{"formula": "TlCa2IrO6", "sg": "C2/m", "xc": "r2SCAN meta-GGA", "G [GPa]": 38, "Young's modulus [GPa]": 104}
{"formula": "MgAg2GeO4", "sg": "#7", "case": "temperature: 300", "xc": "r2SCAN meta-GGA", "max. principal κL (300 K, BTE, r2SCAN) [W m⁻¹ K⁻¹]": 0.88, "average lattice thermal conductivity κL at room temperature without isotope scattering (Boltzmann transport equation, r2SCAN) [W m⁻¹ K⁻¹]": 0.78, "4-phonon to total scattering rate ratio for heat-carrying modes (phonon BTE, r2SCAN, 300 K) [%]": 30.0, "r2SCAN BTE mean free path Λ50 at 50% thermal conductivity accumulation at room temperature [nm]": 1.3, "phononic thermal conductivity κph parallel to the crystallographic a axis at room temperature from the BTE at the r2SCAN level [W m⁻¹ K⁻¹]": 0.86, "b-axis lattice thermal conductivity at room temperature from the Boltzmann transport equation with r2SCAN [W m⁻¹ K⁻¹]": 0.65}
{"formula": "Nb2MoO8", "sg": "P1", "xc": "r2SCANh", "calculated lowest direct bandgap [eV]": 3.71, "calculated band-gap energy (incl. SOC) [eV]": 3.19, "crystallographic density Dx [g/cm3]": 4.43, "energy above the lowest-energy combination of other phases [meV atom⁻¹]": 13}
{"formula": "cadmium manganese telluride Cd3MnTe4", "sg": "#25", "xc": "derived from Berry phases under strain for piezoelectricity (r2SCAN+rVV10, with PBEsol+U's ε∞)", "piezoelectric sensing figure of merit of a clamped film [GV/m]": 1.1}
{"formula": "titanium niobium carbide TiNb2C3", "sg": "#164", "case": "spin-orbit: if heavy", "xc": "r2SCAN meta-GGA", "ρ(300 K) for 8 nm × 8 nm wire (r2SCAN, SOC-corrected where applicable) [uOhm cm]": 34.3}
{"formula": "indium vanadium oxide In2V2O7", "sg": "#227", "xc": "r2SCAN+U+rVV10", "G [GPa]": 70, "Young's modulus [GPa]": 190}
{"formula": "AgMg2InTe4", "sg": "I-42m", "xc": "r2SCAN+rVV10", "crystallographic density Dx [g/cm3]": 4.83, "energy above the lowest-energy combination of other phases [meV atom⁻¹]": 9, "crystal binding energy relative to isolated atoms [eV/atom]": 3.09}
{"formula": "Li-Ag-Cd compound LiAg6Cd", "sg": "#12", "xc": "r2SCAN meta-GGA", "bulk elastic modulus [GPa]": 86}
{"formula": "scandium niobium phosphide Sc3NbP2", "sg": "#26", "xc": "r2SCAN meta-GGA", "crystallographic density Dx [g/cm3]": 4.50, "energy above the lowest-energy combination of other phases [meV atom⁻¹]": 87, "crystal binding energy relative to isolated atoms [eV/atom]": 5.31, "total density of states (TDOS) at EF [per eV per atom]": 0.41}
{"formula": "Ti3Al2O", "sg": "P4132", "case": "(111) surface", "xc": "r2SCAN meta-GGA", "surface energy [J/m^2]": 2.03}
{"formula": "Ti-Tc-Bi compound TiTc2Bi", "sg": "#225", "case": "spin-orbit: if heavy", "xc": "the bands' velocities (r2SCAN, with PBEsol's spin-orbit correction)", "ħω_p (r²SCAN) [eV]": 3.99}
{"formula": "bismuth(III) azide", "sg": "#2", "xc": "r2SCANh", "calculated band gap [eV]": 3.30}
{"formula": "La3Si6N11", "sg": "P4bm", "xc": "r2SCAN meta-GGA", "G [GPa]": 104, "Young's modulus [GPa]": 258}
{"formula": "BeGeAs2", "sg": "#122", "xc": "r2SCAN meta-GGA", "crystallographic density Dx [g/cm3]": 4.85, "energy above the lowest-energy combination of other phases [meV atom⁻¹]": -65, "crystal binding energy relative to isolated atoms [eV/atom]": 3.59}
{"formula": "CdI2-type GeI2", "sg": "P-3m1", "xc": "strained cells' levels (r2SCAN, without spin-orbit coupling)", "deformation potential constant for holes [eV]": 3.6}
{"formula": "antiperovskite InHo3N", "xc": "r2SCAN meta-GGA", "reflectance difference between polarizations at 633 nm [points]": 0, "redness minus yellowness (a* − b*)": -8.3}
{"formula": "Ti-Mn-Pt compound Ti4Mn3Pt", "sg": "#47", "xc": "r2SCAN meta-GGA", "maximum local magnetic moment [Bohr magnetons]": 1.31, "saturation magnetisation μ_0M_s [T]": 0.09, "magnitude of the spin polarisation of the Fermi-level density of states [%]": 66}
{"formula": "Hg-Bi compound Hg8Bi", "sg": "#2", "xc": "r2SCAN+rVV10", "heat of formation [eV/atom]": 0.02}
{"formula": "calcium tin oxide Ca3Sn2O7", "sg": "#36", "xc": "G₀W₀@r2SCAN (with r2SCAN's spin-orbit coupling added)", "calculated smallest direct gap from G0W0 with spin-orbit coupling [eV]": 5.13, "calculated ΔEg (direct minus fundamental, SOC-corrected G0W0) [eV]": 0.06}
{"formula": "cerium osmium silicide CeOs2Si2", "sg": "#139", "case": "treated as non-magnetic", "xc": "r2SCAN meta-GGA", "V/N [Å³/atom]": 17.1}
{"formula": "In4Sb3P", "sg": "#121", "case": "carriers: holes, per-atom: 0.05", "xc": "r2SCAN meta-GGA", "r2SCAN superconducting transition temperature at a doping of 0.05 holes per atom [K]": 0.0, "r2SCAN superconducting transition temperature from anisotropic theory with 0.05 holes per atom [K]": 0.0, "λ (r2SCAN, 0.05 holes/atom)": 0.226, "logarithmic average phonon frequency ω_log at 0.05 holes per atom in r2SCAN [meV]": 10.2}
{"formula": "mercury beryllium telluride Hg2BeTe3", "sg": "#9", "xc": "Boltzmann equation in r2SCAN+rVV10", "wave-like tunneling fraction of the lattice thermal conductivity at room temperature from the Boltzmann transport equation with r2SCAN [%]": 14.04, "ratio of maximum to minimum directional lattice thermal conductivity at room temperature from the Boltzmann transport equation with the r2SCAN functional": 1.32, "lattice thermal conductivity along the least conductive direction at room temperature (BTE, r2SCAN) [W m⁻¹ K⁻¹]": 0.63, "⟨Γ/ω⟩ (phonon BTE, r2SCAN, 300 K) [%]": 4.91, "average lattice thermal conductivity at room temperature from the Boltzmann transport equation with r2SCAN [W m⁻¹ K⁻¹]": 0.70}
{"formula": "nickel manganese oxide Ni2Mn3O8", "sg": "#12", "xc": "r2SCAN+U, with HSE06's ε∞", "static dielectric constant": 12.4}
{"formula": "cesium bismuth sulfide CsBi5S8", "sg": "#12", "xc": "HSE06 hybrid DFT", "calculated lowest direct bandgap [eV]": 1.69}
{"formula": "chalcopyrite magnesium germanium diarsenide", "xc": "r2SCAN+rVV10", "phononic thermal conductivity κph parallel to the crystallographic a axis at room temperature from the BTE at the r2SCAN level [W m⁻¹ K⁻¹]": 14.26, "b-axis lattice thermal conductivity at room temperature from the Boltzmann transport equation with r2SCAN [W m⁻¹ K⁻¹]": 14.26, "c-axis phonon thermal conductivity κph at room temperature (Boltzmann transport equation, r²SCAN meta-GGA) [W m⁻¹ K⁻¹]": 15.89, "r2SCAN BTE mean free path Λ50 at 50% thermal conductivity accumulation at room temperature [nm]": 167.2, "average lattice thermal conductivity κL at room temperature without isotope scattering (Boltzmann transport equation, r2SCAN) [W m⁻¹ K⁻¹]": 15.12, "4-phonon to total scattering rate ratio for heat-carrying modes (phonon BTE, r2SCAN, 300 K) [%]": 9.9}
{"formula": "chalcopyrite copper aluminum telluride", "xc": "HSE06+D3", "calculated lowest direct bandgap [eV]": 2.26, "calculated band-gap energy (incl. SOC) [eV]": 2.05, "crystallographic density Dx [g/cm3]": 5.46, "energy above the lowest-energy combination of other phases [meV atom⁻¹]": -46, "measured": "band gap = 2.18 eV (single crystal, 80 K, absorption edge from transmission and reflection), band gap = 2.06 eV, density = 5.5 g/cm³ (chalcopyrite)"}
{"formula": "As2S3", "sg": "P21/c", "xc": "Boltzmann equation in r2SCAN+rVV10", "remark": "relaxed again to a volume 8% larger than its try's", "wave-like tunneling fraction of the lattice thermal conductivity at room temperature from the Boltzmann transport equation with r2SCAN [%]": 3.51, "ratio of maximum to minimum directional lattice thermal conductivity at room temperature from the Boltzmann transport equation with the r2SCAN functional": 6.55, "κ_lat along the lowest-conductivity axis (T = 300 K, r2SCAN+rVV10) [W m⁻¹ K⁻¹]": 0.98, "r2SCAN+vdW average phonon linewidth-to-frequency ratio at room temperature [%]": 1.2, "average lattice thermal conductivity at room temperature from the Boltzmann transport equation with r2SCAN [W m⁻¹ K⁻¹]": 3.46, "measured": "As2S3 (amorphous): thermal conductivity = 0.16 W/(m K) (283 K)"}
{"formula": "CrP2O7", "sg": "#4", "xc": "derived from displacements and Berry phases for the dielectric response (r2SCAN+U)", "mean polar phonon frequency [cm^-1]": 359}
{"formula": "Hf-Ti-Bi compound HfTi4Bi4", "sg": "#87", "xc": "r2SCAN, from the Fermi surface", "average plasma frequency ωp [eV]": 2.32}
{"formula": "Cs3Nb2Cl9", "sg": "P63/mmc", "xc": "r2SCAN+rVV10", "V/N [Å³/atom]": 28.9}
{"formula": "Mn3Pt12Ga", "sg": "P4/mmm", "xc": "r2SCAN meta-GGA", "net magnetization [Bohr magnetons per atom]": 0.87}
{"formula": "zirconium(II) chloride", "sg": "#194", "xc": "HSE06+D3", "heat of formation [eV/atom]": -1.94, "measured": "ZrCl2 (phase not stated): formation enthalpy = -502 kJ/mol (298.15 K)"}